formula, symmetry, functional, resistivity ρ at 300 K [micro-ohm cm], observed
Ag1 Al3 Au2 Os2, P4/mmm, DFT (PBEsol), 12.0, -
H2 Li1 Pt1, P4/mmm, DFT (PBEsol), 5.3, -
shandite-type Pd3Pb2Se2, -, DFT (PBEsol), 106.8, -
As1 Hg1 Pd5, P4/mmm, r2SCAN meta-GGA, 9.3, -
Ba1 Pd1 Sb1, P-6m2, r2SCAN meta-GGA, 29.5, -
Al5 H1 Li2, R-3m, r2SCAN meta-GGA, 8.1, -
B4 Nb1 Y1, P6/mmm, DFT (PBEsol), 7.7, -
Cu1 Sc1 Sn1, P63mc, DFT (PBEsol), 19.0, -
Nb3 Te1, Pm-3n, r2SCAN meta-GGA, 34.0, -
Ca1 H4 Pd2 Sr1, P4mm, r2SCAN meta-GGA, 10.4, -
Al2 Cu1 Hf1, P4/mmm, r2SCAN meta-GGA, 11.6, -
Ca2 N1 Na1, P63/mmc, DFT (PBEsol), 8.9, -
rock-salt SnAs, Fm-3m, r2SCAN meta-GGA, 9.4, resistivity = 50 μΩ cm (298 K)
Bi1 Pb1 Po2 Th2, P-4m2, r2SCAN meta-GGA, 17.9, -
Nb1 W1, Cmme, r2SCAN meta-GGA, 8.0, -
H5 Li1 Pd1 Sr2, Pmmm, r2SCAN meta-GGA, 53.8, -
Ge1 Li1 Ni4 Sn4, P3m1, r2SCAN meta-GGA, 11.9, -
Al2 Ti1 Zn1, P4/mmm, r2SCAN meta-GGA, 6.7, -
Co1 O2 Pt1, R-3m, r2SCAN meta-GGA, 3.8, "resistivity = 2.1 μΩ cm (delafossite, single crystal, in the basal plane, 295 K, four-probe a.c. transport)"
Al4 Cd1 Zn1 Zr2, P4/mmm, r2SCAN meta-GGA, 7.3, -
Al1 Ga1 Y1, P-6m2, DFT (PBEsol), 25.8, -
MgPt5Si, P4/mmm, r2SCAN meta-GGA, 13.7, -
Pd1 Si3 Sr1, I4mm, r2SCAN meta-GGA, 22.5, -
Ni1 Pd1 Zn2, P4/mmm, DFT (PBEsol), 4.0, -